PET-MAD-S 1.6 (machine-learned potential) gives tetratantalum hafnium pentacarbide [C2/m] (uniaxially strained by -2.4% along [010]) a volume per atom of 11.2 Å3/atom.

MACE-MPA-0 (machine-learned potential) predicts that CsCl-type ZnAg has a volume per atom of 16.1 Å3/atom. In the lab, it shows a volume of 15.72 Å³/atom (diffraction).

PET-OMat-S (machine-learned potential) predicts that antifluorite potassium hexachlororhenate [Fm-3m] (remark: not the ground state) has a shear modulus (VRH average) of 5.43 GPa, a VRH Young's modulus of 14.07 GPa, an elastic tensor component C11 of 17.14 GPa, an elastic tensor component C12 of 8.61 GPa, an elastic tensor component C44 of 6.39 GPa and a Poisson's ratio (Voigt–Reuss–Hill average) of 0.295.

MACE-MPA-0 (machine-learned potential) predicts that Mg2ZnHgSTe3 [Pmm2] ((001) in-plane biaxial strain of +0.5%) has a volume per atom of 31.3 Å3/atom.